Calculated properties

Sc3InN4 [Pm-3m], neutral In vacancy, 32-atom cell
functional: AM05
remark: doubtful
theoretical widest gap near the Fermi level: 0.328 eV

ordered W₀.₅Mo₀.₅Se₂ [P6̄m2, No. 187], V_Mo[0], supercell of 24 atoms
functional: PBE+D3(BJ)
theoretical widest gap near the Fermi level: 0.244 eV
theoretical gap between filled and empty levels: 0.000 eV
measured: W0.5Mo0.5Se2 (monolayer, P63/mmc): optical gap 1.63 eV (monolayer, 12 K, photoluminescence)

ScBiO₂Te [Fmm2, No. 42], at a (110) biaxial strain of -2%, indices referred to the ordered structure's axes
functional: DFT-HSE06
theoretical widest gap near the Fermi level: 1.367 eV
theoretical gap between filled and empty levels: 1.367 eV

Te11Se [P1], neutral Se-on-Te antisite (site 1 of 6), 36-atom cell
functional: HSE03
theoretical widest gap near the Fermi level: 0.802 eV
theoretical gap between filled and empty levels: 0.802 eV

ordered ZnSe₀.₂Te₀.₈ [R3m, No. 160]
functional: DFT-PBE
theoretical widest gap near the Fermi level: 0.738 eV
theoretical gap between filled and empty levels: 0.738 eV

InAl2N3 [Cm], neutral In vacancy (site 2 of 2), 36-atom cell
functional: DFT-r2SCAN
theoretical widest gap near the Fermi level: 0.994 eV
theoretical gap between filled and empty levels: 0.161 eV

InAl3N4 [P3m1], neutral Al vacancy (site 2 of 3), 32-atom cell
functional: DFT-PBE
remark: doubtful: the moment doesn't fit the electron count, so bands are partly filled on this k-mesh
theoretical widest gap near the Fermi level: 0.762 eV
theoretical gap between filled and empty levels: 0.000 eV

ordered CuIn₀.₅Al₀.₅O₂ [P3̄m1, No. 164], Al_In[0], supercell of 32 atoms
functional: DFT (LDA)
theoretical widest gap near the Fermi level: 0.857 eV
theoretical gap between filled and empty levels: 0.857 eV

GaAl3P3As [R3m], neutral P vacancy (next to 4 Al), 32-atom cell
functional: DFT (LDA)
theoretical widest gap near the Fermi level: 0.266 eV
theoretical gap between filled and empty levels: 0.000 eV

ordered Hf₀.₂₅Zr₀.₅Ti₀.₂₅O₂ [I4̄2m, No. 121], Hfᵢ[0], supercell of 24 atoms
functional: HSEsol
theoretical widest gap near the Fermi level: 3.229 eV
theoretical gap between filled and empty levels: 0.472 eV

WSSe, freestanding sheet
functional: HSE06@PBE
theoretical widest gap near the Fermi level: 2.275 eV
theoretical gap between filled and empty levels: 2.275 eV

La2TaNbO8 [C2], Y substituting for La (site 1 of 2), 1 in 4
functional: DFT-r2SCAN
theoretical widest gap near the Fermi level: 4.205 eV
theoretical gap between filled and empty levels: 4.205 eV